- rhombohedral Y2TeO6 in #148: MACE-MPA-0 (machine-learned potential) (remark: without LO-TO splitting) highest zone-center phonon frequency 741 cm⁻¹
- orthorhombic ZnSrAsI in #25: MACE-MPA-0 (machine-learned potential) (remark: doubtful: it relaxed to a cell whose proportions differ from the given one's by over 8%; without LO-TO splitting) highest zone-center phonon frequency 269 cm⁻¹
- orthorhombic HfSnSi2O8 in #65: DFT (r2SCAN) (remark: without LO-TO splitting) highest zone-center phonon frequency 872 cm⁻¹
- cubic LuSc3N in #221, in the Sc3InN lattice: PET-OMat-S (machine-learned potential) (remark: without LO-TO splitting) highest zone-center phonon frequency 399 cm⁻¹
- CuAu-ordered copper indium selenide, (001) in-plane biaxial strain of -2%: WC (remark: without LO-TO splitting) highest zone-center phonon frequency 216 cm⁻¹ [experimental value: unstrained CuInSe2 (I-42d): highest zone-centre phonon 212 cm⁻¹ (unpolarised far-infrared reflectivity)]
- rock-salt zirconium mononitride in #225, +1.5% biaxial strain in (001), no Poisson relaxation: PET-MAD-S 1.6 (machine-learned potential) (remark: without LO-TO splitting) highest zone-center phonon frequency 473 cm⁻¹
- Ti in P6/mmm, +1% uniaxial strain along [11-20]: DFT (r2SCAN) (remark: without LO-TO splitting) highest zone-center phonon frequency 234 cm⁻¹
- wurtzite cadmium(II) sulfide, [0001]–[1-100] shear strain: +4.5%: DFT (PBEsol) (remark: without LO-TO splitting) highest zone-center phonon frequency 295 cm⁻¹ [experimental value: CdS (F-43m): highest zone-centre phonon 246 cm⁻¹ (film, 4.1 nm, 100 K, in situ resonant Raman)]
- tetragonal ZrSnBa2O6 in #123: DFT (PBEsol) (remark: without LO-TO splitting) highest zone-center phonon frequency 712 cm⁻¹
- Nb2AsP in Imm2, +1% uniaxial strain along [100], other dimensions held: DFT (PBE) (remark: without LO-TO splitting) highest zone-center phonon frequency 361 cm⁻¹
- Zr2SnGeO8 in Cmm2: MACE-MPA-0 (machine-learned potential) (remark: without LO-TO splitting) highest zone-center phonon frequency 736 cm⁻¹
- SbTaS4 in Cm: DFT (LDA) (remark: without LO-TO splitting) highest zone-center phonon frequency 376 cm⁻¹